When WO3 (monoclinic, P21/c) is measured, a = 7.297, b = 7.528, c = 7.68 Å (powder, P21/n setting, XRD Rietveld refinement, on the paper's own axes). When unstrained WO3 (P21/c) is measured, the density is 7.16 g/cm³ (specific gravity). At the PBEsol level, monoclinic WO3 in P21/c (-1% biaxial strain in the (001) plane) shows a length of lattice vector a of 7.539 Å, a b of 7.423 Å, a unit-cell edge length c of 7.743 Å, a theoretical density of 7.109 g/cc, a mean nearest-neighbor separation of 1.810 Å and a shortest O–neighbor distance in the first coordination shell of 1.782 Å. According to PBEsol, ordered CsBr0.5I0.5 in P4/mmm, no. 123 has a length of lattice vector a of 5.268 Å, a unit-cell edge length c of 7.452 Å, a theoretical density of 3.795 g/cc and a mean nearest-neighbor separation of 3.725 Å.